Computed values

Task: estimate the WC result for GaTa2C MAX phase (biaxial ε_∥ = -2.4%, (0001) plane).
Answer: computed energy band gap 0.00 eV

Task: estimate the r2SCANh+SOC result for ordered MgGe2S1.5Se1.5 in Cm.
Answer: computed energy band gap 1.07 eV

Task: estimate the hybrid DFT (HSE06) result for Ba2AgP in R-3m (on the lattice of Ba2AgAs).
Answer: computed energy band gap 1.40 eV

Experimentally, unstrained SiC (33R, R3m) has a band gap of 3.0 eV.
Task: estimate the DFT (PBEsol) result for 33R-SiC in R3m (+0.5% biaxial strain in the (11-20) plane).
Answer: computed energy band gap 1.82 eV

Task: estimate the HSE12s result for ZrCu2As2 in P-3m1.
Answer: computed energy band gap 0.00 eV

Task: estimate the hybrid DFT (HSE06) result for SnPb2ZnTe4 in P2/m.
Answer: computed energy band gap 0.00 eV

In the lab, SnCaN2 (R-3m) shows a band gap of 2.3 eV (UV-vis diffuse reflectance).
Q: What does DFT (PBEsol) give for SnCaN2 in I-42d?
A: The computed energy band gap is 1.30 eV.

Task: estimate the hybrid DFT (HSE06) result for Al3CuRh2 in P-3m1.
Answer: computed energy band gap 0.00 eV

Q: What does hybrid DFT (HSE06) give for Al3Au5 in P4/mmm?
A: The computed energy band gap is 0.00 eV.

Q: What does QSGW give for ordered In0.25Ga0.75P0.25As0.75 in Pmm2?
A: The computed energy band gap is 1.62 eV.

Q: What does PBE0 give for AlIn2P2Sb in Cm?
A: The computed energy band gap is 1.72 eV.

Task: estimate the r2SCAN+rVV10 result for GeBi2Se4 in R-3m (at p = 1 GPa).
Answer: computed energy band gap 0.55 eV

Q: What does hybrid DFT (HSE06) give for Cu2As in P4/nmm?
A: The computed energy band gap is 0.00 eV.

Task: estimate the hybrid DFT (HSE06) result for PdGe in P213 (at 5 GPa).
Answer: computed energy band gap 0.00 eV

Task: estimate the rev-vdW-DF2 result for SiSb2Se4 in R-3m (with the lattice vectors of SiSb2Te4) (remark: doubtful: the gap is so narrow that the bands may be crossed or inverted).
Answer: computed energy band gap 0.02 eV

In the lab, SnCdCu2S4 (stannite, I-42m) at ambient pressure shows a band gap of 1.29 eV (direct).
Task: estimate the hybrid DFT (HSE06) result for stannite SnCdCu2S4 in I-42m (at p = 6 GPa).
Answer: computed energy band gap 1.32 eV

Task: estimate the hybrid DFT (HSE06) result for VWMo2Si8 in Pmmm.
Answer: computed energy band gap 0.00 eV

Task: estimate the HISS result for ordered Ga0.2In0.8P0.4As0.6 in Imm2 (biaxial ε_∥ = +2%, (001) plane).
Answer: computed energy band gap 1.14 eV

Q: What does evGW@r2SCAN give for H2HgNCl in Pmma (-1% uniaxial strain along [010])?
A: The computed energy band gap is 5.48 eV.

Task: estimate the CAM-B3LYP result for BiSbO3 in Pna2_1.
Answer: computed energy band gap 6.24 eV

Task: estimate the HSE12s result for PtTaSr in P4/nmm.
Answer: computed energy band gap 0.00 eV

Experiment gives In2CdS4 (spinel, Fd-3m) a band gap of 2.28 eV (300 K, indirect, allowed, optical).
Q: What does DFT (r2SCAN) give for In2CdS4 in I-42m?
A: The computed energy band gap is 1.80 eV.

Experiment gives Ga0.25Al0.75N (alloy, wurtzite, P63mc) a band gap of 5.25 eV (film, 300 K, deep-UV photoluminescence).
Task: estimate the TASK result for ordered Ga0.25Al0.75N in P3m1.
Answer: computed energy band gap 4.74 eV

Q: What does sX-LDA give for CuGeF6 in P-1?
A: The computed energy band gap is 7.62 eV.